According to OFR2, Bi2RuFeO6 (P4/mmm) has a DOS near EF (about ±0.2 eV) of 0.374 states/eV per atom, an electron spin polarization in an energy window around EF of -53.24 % and a highest spin moment of any atom of 3.614 Bohr magnetons.

At the PET-OMAD-S (machine-learned potential) level, monoclinic LaSc₆AlN₈ (C2/m) (remark: without LO-TO splitting) shows a highest Γ-point phonon frequency of 651 cm^-1.

According to DFT (PBEsol), orthorhombic ScWFe (Imma) has a calculated band gap Eg of 0.0 eV.

At the LDA+U level, monoclinic Na₂FeGeS₄ (C2) (up-up-down magnetic order) shows a net spin moment of 0.2 Bohr magnetons per atom.

At the PET-OMAD-S (machine-learned potential) level, rhombohedral Ta₇Li₆ (R-3m) shows a bulk modulus B of 97 GPa.

At the DFT (PBEsol) level, InGa3Al3P7 (R3m) shows a formation enthalpy of -0.4 eV atom⁻¹.

According to HLE17, cubic double perovskite Sr₂CrTaO₆ (FM) has a highest spin moment of any atom of 2.903 Bohr magnetons.

According to DFT (PBEsol), tetragonal Tl₂CdGeS₄ (I-42m) (remark: without LO-TO splitting) has a highest Γ-point phonon frequency of 368 cm^-1.

At the DFT (PBEsol) level, orthorhombic Mg₂ScIn₃ (Cmmm) shows a formation enthalpy of -0.3 eV atom⁻¹.

Experiment gives unstrained CS2 (Cmce) a highest zone-centre phonon of 1530 cm⁻¹ (ATR infrared). According to rVV10, CS2 (P42/mnm) (+2.25% biaxial strain in the (001) plane) (remark: without LO-TO splitting) has a highest Γ-point phonon frequency of 1480 cm^-1.

At the r2SCAN meta-GGA level, hexagonal Ti₂AlN (P6₃/mmc) (uniaxially strained by -0.8% along [0001]) shows a strain averaged over the two transverse directions of 0.182 %.

According to PET-OMat-S (machine-learned potential), monoclinic Sn₃Ge₇Si₂ (Cm) (ε_biax = -1% in the (010) plane) has a volume per atom of 26 Å^3/atom.

At the GLLB-SC level, orthorhombic Ga₅P₃Se₃ (Pmm2) shows a calculated band gap Eg of 1.6 eV.

At the HSE06 hybrid DFT level, monoclinic FrRbK₂Cl₄ (P2/m) (with the lattice vectors of CsRbK₂Cl₄) shows a calculated band gap Eg of 6.0 eV.

At the GW (G0W0@PBEsol) level, rocksalt cadmium telluride shows a DOS near EF (about ±0.2 eV) of 0.434 states/eV per atom and a ⟨vF⟩ of 5.521 10⁵ m/s.

According to MN12-L, hexagonal Mg₂ZnBN₃ (P6₃/mmc) (-2.25% (0001) biaxial strain, out-of-plane dimension fixed) has a calculated lowest direct bandgap of 0.998 eV.

At the DFT (PBEsol) level, hexagonal Cs₃Cl₂Br (P-6m2) (uniaxially strained by +1.6% along [0001]) shows a lowest zone-center optical phonon frequency (negative if imaginary) of 34.09 cm^-1, a mean clamped-ion dielectric constant of 2.578, an isotropically averaged refractive index n(λ → ∞) of 1.606 and a ne − no of 0.039.

According to MACE-MPA-0 (machine-learned potential), Mn3Pt4Ni (Cmmm) has a bulk modulus B of 191 GPa.

At the MACE-MPA-0 (machine-learned potential) level, tetragonal RuSi₂ (P4/mmm) shows a shear modulus (VRH average) of 94.23 GPa, a Young's modulus (Voigt–Reuss–Hill average) of 244.7 GPa, a C11 of 328.8 GPa, a C12 of 120.3 GPa, a C13 of 131.3 GPa and a C33 of 408.2 GPa.

At the PET-OMAD-S (machine-learned potential) level, monoclinic Sc₄AsTe₄ (C2/m) shows a bulk modulus B of 51 GPa.

At the r²SCAN-L level, rhombohedral Ti₃Ag₃Ir₂ (R-3m) (remark: doubtful: it includes the strain energy of another functional's geometry) shows a formation enthalpy of -0.1 eV atom⁻¹.

At the SevenNet-0 (machine-learned potential) level, cubic UV₂ (Fd-3m) shows a volume per atom of 17 Å^3/atom.

At the DFT (PBEsol) level, hexagonal CaCu₃Si₂ (P6/mmm) shows a DOS near EF (about ±0.2 eV) of 0.362 states/eV per atom, a shear modulus (VRH average) of 55.35 GPa, a Young's modulus (Voigt–Reuss–Hill average) of 141.1 GPa, a C11 of 160.1 GPa, a C12 of 68.62 GPa and a C13 of 61.58 GPa.

According to PBEsol+U, Ca2CuO3 (Immm) (at 10 GPa) has a DOS near EF (about ±0.2 eV) of 0.112 states/eV per atom.